Calculated properties

1. L1₁-ordered CuPt, (11-20) slab, film thickness 8.1 Å: GGA-PBEsol WF 5.01 eV
2. Ti2CN [P-3m1], (10-10) slab, film thickness 7.8 Å: GGA-PBE WF 2.97 eV
3. Cu2Ni [Immm], (100) slab, film thickness 5.0 Å: GGA-PBEsol WF 4.62 eV
4. W2B [I4/mcm], (101) slab, film thickness 3.6 Å: GGA-PBEsol WF 4.16 eV
5. rock-salt TaC [Fm-3m], (001) slab, film thickness 8.9 Å: GGA-PBEsol WF 3.55 eV; vs experiment: work function 4.3 eV ((001) face, experiment quoted from Aizawa)
6. In, (110)-cut slab, thickness of about 15 Å, with substitution of the outermost In by Sb: r²SCAN WF 4.74 eV
7. B20 AlPt, (001) slab, film thickness 9.8 Å: GGA-PBEsol WF 4.50 eV
8. ordered NiGe0.5Si0.5 [P2_1], (100) slab, film thickness 18.2 Å: r²SCAN WF 4.66 eV